First-principles data

- MgPt5Ag3 (P31m): DFT (r2SCAN) enthalpy of formation -0.23 eV atom⁻¹
- ZrPd3 (I4/mmm): DFT (r2SCAN) enthalpy of formation -0.79 eV atom⁻¹; vs observed: ZrPd3 (P63/mmc): formation enthalpy -338 kJ/mol
- Ca4PtGe3 (Imm2): DFT (r2SCAN) enthalpy of formation -0.82 eV atom⁻¹
- ScCo2P2 (I4/mmm): DFT (r2SCAN) enthalpy of formation -0.98 eV atom⁻¹
- BiSnTa9W12 (P4/nmm): DFT (r2SCAN) enthalpy of formation -0.07 eV atom⁻¹
- ordered CsIn0.5Ga0.5F3 (R-3m): DFT (r2SCAN) enthalpy of formation -2.76 eV atom⁻¹
- BaCu2S4Ti (Ama2): r2SCAN+rVV10 enthalpy of formation -1.37 eV atom⁻¹
- Cd4(SH)S3Cl (P21/m): r2SCAN+rVV10 enthalpy of formation -0.77 eV atom⁻¹
- C4Hf3Nb (R-3m): DFT (r2SCAN) enthalpy of formation -0.99 eV atom⁻¹
- Al2Cu3O6Sc (P6_3/mcm): DFT (r2SCAN) enthalpy of formation -2.35 eV atom⁻¹
- Cu3TaTe4 (Fmm2): r2SCAN+rVV10 enthalpy of formation -0.22 eV atom⁻¹
- Ru2Si (Pnma): DFT (r2SCAN) enthalpy of formation -0.40 eV atom⁻¹
- AsIrSe (Pca2_1): r2SCAN+rVV10 enthalpy of formation -0.62 eV atom⁻¹
- FeO48PSi22 (P1): DFT (r2SCAN) enthalpy of formation -2.92 eV atom⁻¹
- Hf2LaN3 (P6_3mc): DFT (r2SCAN) enthalpy of formation -1.77 eV atom⁻¹
- AlMgRh (I4mm): DFT-PBEsol enthalpy of formation -0.59 eV atom⁻¹
- GaNaSe5Zn3 (P2_13): r2SCAN+rVV10 enthalpy of formation -0.86 eV atom⁻¹
- W3Ga (Pmma): DFT (r2SCAN) enthalpy of formation 0.20 eV atom⁻¹
- BeNa2Se4Si (I-4): DFT (r2SCAN) enthalpy of formation -0.97 eV atom⁻¹
- CaMnHfO4 (Pmc21): r2SCAN+U enthalpy of formation -3.16 eV atom⁻¹
- ClHgS (C2/m): r2SCAN+rVV10 enthalpy of formation -0.44 eV atom⁻¹
- I12Mg7Te (R-3): r2SCAN+rVV10 enthalpy of formation -1.16 eV atom⁻¹
- KScSe2 (P6_3/mmc): DFT (r2SCAN) enthalpy of formation -1.88 eV atom⁻¹
- Ca5CdF6O6W (P1): DFT (r2SCAN) enthalpy of formation -3.35 eV atom⁻¹
- HgCdZn(SH)S2Cl (P21/m): HSE06+D3 enthalpy of formation -0.64 eV atom⁻¹
- CeLa2O10Ti2Y (Pmn2_1): DFT (r2SCAN) enthalpy of formation -3.68 eV atom⁻¹
- FeNaNd2O6 (Cm): r2SCAN+U enthalpy of formation -2.35 eV atom⁻¹
- BaB3N4H (Pnma): DFT (r2SCAN) enthalpy of formation -1.17 eV atom⁻¹
- La2O5Ti (Pnma): DFT (r2SCAN) enthalpy of formation -3.68 eV atom⁻¹
- N4NbSi2 (P-6m2): DFT (r2SCAN) enthalpy of formation -1.15 eV atom⁻¹
- As4C6NaNb8 (Pm): DFT (r2SCAN) enthalpy of formation -0.57 eV atom⁻¹
- AsCsS5Se (Pmn2_1): r2SCAN+rVV10 enthalpy of formation -0.38 eV atom⁻¹